Calculated properties

compound, space group, system, theory, result, experiment
Sr2ScNbO6, "P4/mmm, No. 123", -, PBE, c33 273.9 GPa; c44 64.29 GPa, -
PbBr2, P3m1, -, r2SCAN+rVV10, c33 17.84 GPa; c44 7.30 GPa; polycrystalline Poisson's ratio ν (Hill average) 0.309, -
ordered InSe0.5S0.5, "P-6m2, No. 187", -, LDA, c33 39.37 GPa; c44 9.35 GPa; polycrystalline Poisson's ratio ν (Hill average) 0.282, -
CuAu-ordered In0.5Ga0.5P, -, -, PBEsol, c33 113.3 GPa; c44 52.20 GPa; polycrystalline Poisson's ratio ν (Hill average) 0.271; Vickers hardness predicted by an empirical model 6.094 GPa; aggregate compressional wave velocity V_P 5.333 km/s; transverse acoustic velocity v_T in polycrystalline form 2.988 km/s, -
SiC, "R-3m, No. 166", -, GFN1-xTB (tight binding), c33 459.8 GPa; c44 102.5 GPa, -
WO3, P4/nmm, -, PBE, c33 165.0 GPa; c44 56.73 GPa, -
MoSSe, "P-3m1, No. 164", -, PBE+D3(BJ), c33 63.97 GPa; c44 20.68 GPa; polycrystalline Poisson's ratio ν (Hill average) 0.206, -
B2NAs, "P-4m2, No. 115", -, GFN1-xTB (tight binding), c33 404.9 GPa; c44 185.2 GPa; polycrystalline Poisson's ratio ν (Hill average) 0.194; Vickers hardness predicted by an empirical model 25.38 GPa; aggregate compressional wave velocity V_P 9.609 km/s; transverse acoustic velocity v_T in polycrystalline form 5.918 km/s, -
NiAuCu2Sn4, P3m1, -, PBE, c33 151.5 GPa; c44 55.20 GPa; polycrystalline Poisson's ratio ν (Hill average) 0.328; aggregate compressional wave velocity V_P 3.875 km/s; transverse acoustic velocity v_T in polycrystalline form 1.959 km/s; Θ_D (elastic) 241.8 K, -
Ba2SbTaO6, "P4/mmm, No. 123", -, PBEsol, c33 205.5 GPa; c44 47.37 GPa, -
LiRuN, "P63mc, No. 186", -, PBE, c33 84.68 GPa; c44 19.49 GPa; polycrystalline Poisson's ratio ν (Hill average) 0.356; aggregate compressional wave velocity V_P 5.199 km/s; transverse acoustic velocity v_T in polycrystalline form 2.455 km/s; Θ_D (elastic) 352.1 K, -
Ba2ZrTaO6, "P4/mmm, No. 123", -, PBEsol, c33 351.5 GPa; c44 81.95 GPa; polycrystalline Poisson's ratio ν (Hill average) 0.262; aggregate compressional wave velocity V_P 6.403 km/s; transverse acoustic velocity v_T in polycrystalline form 3.635 km/s; Θ_D (elastic) 498.4 K, -
HfSSe, "P3m1, No. 156", -, rev-vdW-DF2, c33 39.20 GPa; c44 11.59 GPa, -
rutile TiO2, P42/mnm, -, PBE, c33 471.5 GPa; c44 114.8 GPa; polycrystalline Poisson's ratio ν (Hill average) 0.276; aggregate compressional wave velocity V_P 9.235 km/s; transverse acoustic velocity v_T in polycrystalline form 5.134 km/s; Θ_D (elastic) 773.0 K, "C33 = 484 GPa (rutile, single crystal, 293 K), C44 = 124.43 GPa (rutile, single crystal, 298 K), Poisson's ratio = 0.28 (296 K, purity 99.6%, sample density 4.01 g/cm3), longitudinal speed of sound = 9.26 km/s (Voigt-Reuss-Hill average of measured elastic constants), transverse speed of sound = 5.15 km/s (rutile, polycrystal), Debye temperature = 758 K (rutile, single crystal, calorimetric, low-temperature limit, helium range)"
In2AlP2As, "P3m1, No. 156", -, PBEsol, c33 130.9 GPa; c44 29.64 GPa; polycrystalline Poisson's ratio ν (Hill average) 0.287; Vickers hardness predicted by an empirical model 5.101 GPa; aggregate compressional wave velocity V_P 5.047 km/s; transverse acoustic velocity v_T in polycrystalline form 2.758 km/s, -
CdS, P63mc, on the lattice of CdSe, PBEsol, c33 64.71 GPa; c44 17.20 GPa; polycrystalline Poisson's ratio ν (Hill average) 0.247; aggregate compressional wave velocity V_P 3.685 km/s; transverse acoustic velocity v_T in polycrystalline form 2.136 km/s; Θ_D (elastic) 231.8 K, "unstrained CdS (P63mc): longitudinal speed of sound = 4.25 km/s (single crystal, low temperature, resonant Brillouin scattering), Debye temperature = 215 K (from elastic constants, low-temperature limit, T = 0); unstrained CdS (hexagonal, P63mc): C33 = 93.8 GPa (single crystal, constant electric field), C44 = 14.7 GPa (single crystal, 293 K, ultrasonic), Poisson's ratio = 0.38 (polycrystal, 293 K); unstrained CdS (hexagonal, point group 6mm, P63mc): transverse speed of sound = 1800 m/s (single crystal, shear mode)"
Cu2ScGaO4, P-3m1, -, PBE, c33 395.5 GPa; c44 24.08 GPa; polycrystalline Poisson's ratio ν (Hill average) 0.342; aggregate compressional wave velocity V_P 6.276 km/s; transverse acoustic velocity v_T in polycrystalline form 3.072 km/s; Θ_D (elastic) 445.1 K, -
HfSi5C6, P3m1, -, GFN1-xTB (tight binding), c33 358.6 GPa; c44 4.28 GPa; polycrystalline Poisson's ratio ν (Hill average) 0.386, -
ordered Ga0.5Al0.5Bi, "P3m1, No. 156", -, PBEsol, c33 87.87 GPa; c44 17.46 GPa; polycrystalline Poisson's ratio ν (Hill average) 0.284; aggregate compressional wave velocity V_P 3.259 km/s; transverse acoustic velocity v_T in polycrystalline form 1.789 km/s; Θ_D (elastic) 187.3 K, -
AuPd, "P4/mmm, No. 123", lattice parameters set to AuCu values, PBE, c33 277.8 GPa; c44 122.3 GPa; unscreened plasma energy averaged over polarisation directions 6.767 eV; intraband plasma energy for polarisation parallel to the basal plane 6.907 eV; c-axis Drude plasma frequency 6.479 eV; ⟨ρλ⟩ (orientational average) 8.279 10⁻¹⁶ Ω m², -
GaBAs2, "P-4m2, No. 115", lattice parameters set to GaBP2 values, r2SCAN, c33 280.2 GPa; c44 99.26 GPa; polycrystalline Poisson's ratio ν (Hill average) 0.291; aggregate compressional wave velocity V_P 6.796 km/s; transverse acoustic velocity v_T in polycrystalline form 3.690 km/s; Θ_D (elastic) 490.1 K, -
CdI2-type MgI2, "P-3m1, No. 164", -, r2SCAN+D3(BJ), c33 20.77 GPa; c44 5.46 GPa; polycrystalline Poisson's ratio ν (Hill average) 0.243, -
CuCl, P63mc, on the lattice of CuBr, GFN1-xTB (tight binding), c33 57.41 GPa; c44 14.27 GPa; polycrystalline Poisson's ratio ν (Hill average) 0.250; aggregate compressional wave velocity V_P 3.853 km/s; transverse acoustic velocity v_T in polycrystalline form 2.224 km/s; Θ_D (elastic) 253.0 K, "unstrained CuCl (sphalerite, F-43m): Debye temperature = 240 K (300 K); unstrained CuCl (zincblende, F-43m): Poisson's ratio = 0.396 (Hill average from single-crystal stiffnesses, ultrasonic pulse), longitudinal speed of sound = 3.512 km/s (Hill average from single-crystal stiffnesses, ultrasonic pulse), transverse speed of sound = 1.456 km/s (Hill average from single-crystal stiffnesses, ultrasonic pulse)"
CaFCl, "P4/nmm, No. 129", -, LDA, c33 89.27 GPa; c44 41.13 GPa; polycrystalline Poisson's ratio ν (Hill average) 0.284; aggregate compressional wave velocity V_P 6.001 km/s; transverse acoustic velocity v_T in polycrystalline form 3.298 km/s; Θ_D (elastic) 435.6 K, -
wurtzite CdTe, "P63mc, No. 186", -, PBEsol, c33 71.53 GPa; c44 11.80 GPa; polycrystalline Poisson's ratio ν (Hill average) 0.352; aggregate compressional wave velocity V_P 3.219 km/s; transverse acoustic velocity v_T in polycrystalline form 1.540 km/s; Θ_D (elastic) 158.8 K, "CdTe (F-43m): Poisson's ratio = 0.4; CdTe (sphalerite, F-43m): Debye temperature = 158 K (best fit to thermal property data); CdTe (zincblende, F-43m): longitudinal speed of sound = 3.4 km/s (300 K), transverse speed of sound = 1.7 km/s (300 K)"
NaLiAsPN4, "I-4, No. 82", -, PBEsol, c33 129.2 GPa; c44 99.79 GPa, -
ordered Hf0.5Zr0.5C, "P4/mmm, No. 123", -, r2SCAN, c33 502.4 GPa; c44 177.1 GPa; polycrystalline Poisson's ratio ν (Hill average) 0.196; aggregate compressional wave velocity V_P 7.133 km/s; transverse acoustic velocity v_T in polycrystalline form 4.385 km/s; Θ_D (elastic) 616.6 K, -
Hf2SnSe6, "P-3m1, No. 164", -, PBE+D3(BJ), c33 40.50 GPa; c44 11.28 GPa, -
NaScF4, "R-3m, No. 166", -, PBEsol, c33 85.59 GPa; c44 36.27 GPa; polycrystalline Poisson's ratio ν (Hill average) 0.281; aggregate compressional wave velocity V_P 5.800 km/s; transverse acoustic velocity v_T in polycrystalline form 3.199 km/s; Θ_D (elastic) 461.8 K, -
ThPd4Al8, "I4/mmm, No. 139", lattice parameters set to ThCu4Al8 values, PBEsol, c33 362.7 GPa; c44 70.06 GPa; polycrystalline Poisson's ratio ν (Hill average) 0.286; aggregate compressional wave velocity V_P 6.293 km/s; transverse acoustic velocity v_T in polycrystalline form 3.445 km/s; Θ_D (elastic) 460.4 K, -
wurtzite BP, -, -, PBE, c33 450.2 GPa; c44 134.5 GPa; polycrystalline Poisson's ratio ν (Hill average) 0.123; Vickers hardness predicted by an empirical model 24.59 GPa; aggregate compressional wave velocity V_P 11.33 km/s; transverse acoustic velocity v_T in polycrystalline form 7.428 km/s, "BP (F-43m): Poisson's ratio = 0.19; BP (sphalerite, F-43m): Knoop hardness = 3200 kgf/mm²"
TiWGe, "P-62m, No. 189", -, PBEsol, c33 260.3 GPa; c44 84.55 GPa; polycrystalline Poisson's ratio ν (Hill average) 0.340; aggregate compressional wave velocity V_P 5.178 km/s; transverse acoustic velocity v_T in polycrystalline form 2.548 km/s; Θ_D (elastic) 342.1 K, -